Simulation summary

* LaAlGeO₅ (space group C2/c), neutral oxygen-site vacancy (VO) (next to 1 Ge), periodic cell with 48 atoms: DFT (r2SCAN) theoretical widest gap near the Fermi level 3.939 eV, theoretical gap between filled and empty levels 3.939 eV
* HfZr2S4Se2 (space group P3m1), V substituting for Hf, 1 in 4: MS0 (remark: doubtful: the moment doesn't fit the electron count, so bands are partly filled on this k-mesh) theoretical widest gap near the Fermi level 0.505 eV, theoretical gap between filled and empty levels 0.000 eV
* ditantalum pentoxide (Ta₂O₅) (space group Cmmm), selenium atom occupying an oxygen lattice site (SeO) (site 3 of 3), 2% Se doping: mBJ theoretical widest gap near the Fermi level 2.432 eV, theoretical gap between filled and empty levels 2.432 eV; vs lab value: Ta2O5 (phase not stated): band gap = 4.0 eV (n-type)
* rhombohedral bismuth iron oxide (space group R3c), indium atom occupying an iron lattice site (InFe), sublattice concentration 1/8: HSEsol theoretical widest gap near the Fermi level 3.411 eV, theoretical gap between filled and empty levels 3.411 eV, net spin moment of the cell 5 μB, largest spin moment on one atom 4.052 μB
* LaTlSe2 (space group R-3m), neutral Se-on-Tl antisite, 28-atom cell: DFT (PBEsol) theoretical widest gap near the Fermi level 0.996 eV, theoretical gap between filled and empty levels 0.265 eV
* NaCl-type silver monochloride: DSH theoretical widest gap near the Fermi level 3.417 eV, theoretical gap between filled and empty levels 3.417 eV; vs lab value: band gap = 3.2 eV (298 K)
* Sn₅PbSiO₈ (space group Imm2), two solute atoms far from each other: LC-ωPBE theoretical widest gap near the Fermi level 6.737 eV, theoretical gap between filled and empty levels 6.737 eV
* B-type yttrium sesquioxide, selenium atom occupying an oxygen lattice site (SeO) (site 5 of 5), sublattice concentration 1/18: hybrid DFT (HSE06) theoretical widest gap near the Fermi level 4.898 eV, theoretical gap between filled and empty levels 4.898 eV; vs lab value: undoped Y2O3 (cubic bixbyite, Ia-3): optical gap = 5.71 eV (powder, diffuse reflectance)